Computed values

Crystal, Symmetry, System, Method, Remark, top zone-centre optical mode [cm^-1], measured
Mn₂FeSi, "F-43m, cubic", keeping the Mn₂FeGe lattice, HSE06 hybrid DFT, doubtful; without LO-TO splitting, 237, -
Ni₅Al, "Cmmm, orthorhombic", -4.5% uniaxial deformation along [001], EAM (force field), without LO-TO splitting, 377, -
Mg₂ScCu, "P4mm, tetragonal", -, PET-OMat-S (machine-learned potential), without LO-TO splitting, 237, -
BaCo₂Ge₂, "I4/mmm, tetragonal", -, r2SCAN meta-GGA, without LO-TO splitting, 302, -
Sn₃S₅Se, "P31m, trigonal", +1.5% biaxial (0001) strain at constant perpendicular cell length, PET-OMAD-S+D3(BJ) (machine-learned potential), without LO-TO splitting, 315, -
RbCd₄P₂As, "R-3m, rhombohedral", +1.5% (0001) biaxial strain, DFT (PBEsol), without LO-TO splitting, 273, -
MgIrGa, "I4mm, tetragonal", -, r2SCAN meta-GGA, "doubtful: differences from other cells or methods may come from unequal k-meshes, smearings or other settings; without LO-TO splitting", 326, -
Mo3WO12, P1, -3% biaxial strain in the (001) plane, DFT (PBEsol), without LO-TO splitting, 1024, -
Sn₃S₄Se₂, "C2/m, monoclinic", -1.5% uniaxial deformation along [010], r²SCAN+D3(BJ), without LO-TO splitting, 331, -
BaCaSn, "P4/nmm, tetragonal", -, DFT (PBEsol), without LO-TO splitting, 195, -
In₆WO₁₂, "R-3, rhombohedral", -, r2SCAN meta-GGA, without LO-TO splitting, 819, -
2H-WTe₂, -, +1% uniaxial deformation along [0001], r²SCAN+rVV10, without LO-TO splitting, 245, -
LaZnAs, P3m1, -, DFT (PBEsol), without LO-TO splitting, 220, -
GaAl₄N₂P₃, "I-4m2, tetragonal", -1.6% (001) biaxial strain, SG4, without LO-TO splitting, 586, -
epsilon-TiO, -, -, GFN1-xTB (tight binding), without LO-TO splitting, 478, -
Ga₂AlNAs₂, "P3m1, trigonal", -, PET-OMAD-S (machine-learned potential), without LO-TO splitting, 556, -
CaPdAuZn, "R3m, rhombohedral", -, DFT (PBEsol), without LO-TO splitting, 208, -
CsKNa2Te2, P4mm, -, DFT (PBEsol), without LO-TO splitting, 179, -
NiZrO₃, "R-3, rhombohedral", +1% (10-10) biaxial strain, rigid-ion Morse (force field), without LO-TO splitting, 778, -
Pb₂Sn₂SeTe₃, "R3m, rhombohedral", +1% (0001) biaxial strain, r2SCAN meta-GGA, "doubtful: the cells may differ in a second way, such as a distortion that only some of them made, so their differences needn't come from the stated change; without LO-TO splitting", 135, -
ZrS₂, "R-3m, rhombohedral", at a pressure of 1.5 GPa, PET-OMAD-S+D3(BJ) (machine-learned potential), without LO-TO splitting, 340, ZrS2 (P-3m1) at ambient pressure: highest zone-centre phonon = 335 cm⁻¹ (Raman at room temperature)
LaNi₄In, "F-43m, cubic", -, MACE-MPA-0 (machine-learned potential), without LO-TO splitting, 230, -
RbO3, P21, -, DFT (PBEsol), without LO-TO splitting, 1066, -
BaCaBiAsO₆, "R3, rhombohedral", keeping the BaCaBiSbO₆ lattice, r2SCAN meta-GGA, without LO-TO splitting, 622, -
Ca₈Cd₃Ag, "P422, tetragonal", keeping the Ca₈Zn₃Ag lattice, PET-MAD-S 1.6 (machine-learned potential), without LO-TO splitting, 184, -
InAl₂BAs₄, "P3m1, trigonal", -, DFT (PBEsol), without LO-TO splitting, 606, -
Ca₂GeSe₄, "Ama2, orthorhombic", keeping the Sr₂GeSe₄ lattice, r2SCAN meta-GGA, without LO-TO splitting, 284, -
PtSBr₂, "P2₁/m, monoclinic", -, rVV10, without LO-TO splitting, 362, -
ScSbCr₂O₆, "R3, rhombohedral", -, PET-OMat-S (machine-learned potential), not the ground state; without LO-TO splitting, 633, -
CdThF6, Fm-3m, on the lattice of CaThF6, r²SCAN+D3(BJ), without LO-TO splitting, 575, -
C15 TaV2, Fd-3m, -, HISS, without LO-TO splitting, 295, -
LiScSTe, "Cc, monoclinic", -, DFT (PBEsol), without LO-TO splitting, 349, -